Calculated properties

formula	space group	case	functional	remark	mean atomic volume [Å³ per atom]	lab value
CsSnClI2	P4/mmm	-	PBE	-	45.0	-
Au6 Br1 I1 P2 Rb2	P3m1	1 + 1 superlattice	PBEsol	-	29.7	-
Ge1 O2	I41/amd	-	PBEsol	-	10.5	Ge1 O2 (P42/mnm): volume 9.21 Å³/atom (diffraction)
Ba2 O6 Sn1 Zr1	P4/mmm	-	rigid-ion Morse (force field)	-	14.4	-
SrPdPt	P-4m2	2 + 2 superlattice	PET-OMat-S (machine-learned potential)	-	20.6	-
Al1 Ga1 In1 N3	Pmm2	1 + 1 superlattice	PET-MAD-S 1.6 (machine-learned potential)	-	12.3	-
ordered Sn0.125Ge0.125Si0.75	P3m1	2 + 2 superlattice	LDA	-	21.3	-
Ag1 Ga2 Li1 O4	P3m1	1 + 1 superlattice	SevenNet-0 (machine-learned potential)	-	12.7	-
Ge1 S3 Si1 Te1	P1	1 + 1 superlattice	PET-MAD-S 1.6+D3(BJ) (machine-learned potential)	-	25.5	-
ordered Si0.5Ge0.5	Pmma	1 + 1 superlattice	PBEsol	-	21.4	-
Bi1 Ni2 Sn1	P-3m1	2 + 2 superlattice	optB88-vdW	-	18.7	-
ordered Ba0.5Sr0.5O2	P4/mmm	1 + 1 superlattice	PBE	-	15.8	-
Cd3 S1 Se2 Te1 Zn1	Pm	3 + 3 superlattice	PBEsol	-	27.0	-
F2 Lu1 N1 P1 Sb1	Pm	2 + 2 superlattice	PET-MAD-S 1.6 (machine-learned potential)	-	18.0	-
As2 Bi1 Ga3	I-4m2	-	PBEsol	-	25.9	-
B2 Ga1 N3	P3m1	-	MACE-MPA-0 (machine-learned potential)	-	7.6	-
Zn2SeS	P3m1	4 + 4 superlattice	Stillinger-Weber (force field)	-	21.3	-
As1 In4 P1 Sb2	Pc	2 + 2 superlattice	PBEsol	-	30.6	-
Cd2 Mn1 Ni1 O4	P3m1	1 + 1 superlattice	LDA	not the ground state	13.2	-
Pd	-	-	EAM (force field)	-	14.7	volume 14.75 Å³/atom (diffraction)
Nb1 Ru2 Sc1	Fm-3m	-	PBEsol	-	15.6	-
Pd1 Pt1	P4/nmm	2 + 2 superlattice	PBEsol	-	14.7	-
Hg1 S1 Te1 Zn1	P3m1	-	PBEsol	-	26.6	-
AlInPBr	Pm	4 + 4 superlattice	PBEsol	-	24.9	-